Nb2Mo3O14 (space group Imm2) was studied in r2SCAN+rVV10, where its atomic volume equals 13.2 A^3/atom.

Within r2SCAN, scheelite-type strontium molybdate is found to have an atomic volume of 14.6 A^3/atom. When it is measured, the volume is 14.59 Å³/atom (diffraction).

Within r2SCAN, Cs2SiTe3 (space group C2/m) is found to have an atomic volume of 46.1 A^3/atom.

Within HSE06, LiNbO3-type zinc metastannate (space group R3c) is found to have an atomic volume of 11.2 A^3/atom.

BaV8O21 (space group P-1) was studied in r2SCAN, where its atomic volume equals 13.3 A^3/atom.

Ca2ScAlO5 (space group Ima2) was studied in r2SCAN, where its atomic volume equals 12.7 A^3/atom.

Within r2SCAN+rVV10, NH4GeCl3 (space group Pna21) is found to have an atomic volume of 16.5 A^3/atom.

FeAuO3 (space group Pnma) was studied in r2SCAN+U, where its atomic volume equals 11.6 A^3/atom.

Within r2SCAN, Sc2CuIn (space group Fm-3m) is found to have an atomic volume of 19.9 A^3/atom.

Within r2SCAN, NaHf5Ti2Si7Te7 (space group C2/m) is found to have an atomic volume of 24.1 A^3/atom.

Within r2SCAN, Au4Ge5P3 (space group P1) is found to have an atomic volume of 20.6 A^3/atom.

Within r2SCAN, Co2Ni13 (space group P-1) is found to have an atomic volume of 10.5 A^3/atom.

ScZrMo4 (space group F-43m) was studied in r2SCAN, where its atomic volume equals 18.1 A^3/atom.

Cr8O21 (space group P-1) was studied in r2SCAN+U, where its atomic volume equals 14.0 A^3/atom.

Cs2La3Th3Ge5Se7 (space group P1) was studied in PBEsol, where its atomic volume equals 30.9 A^3/atom.

Within r2SCAN, MgGa2SiN4 (space group I-42m) is found to have an atomic volume of 10.9 A^3/atom.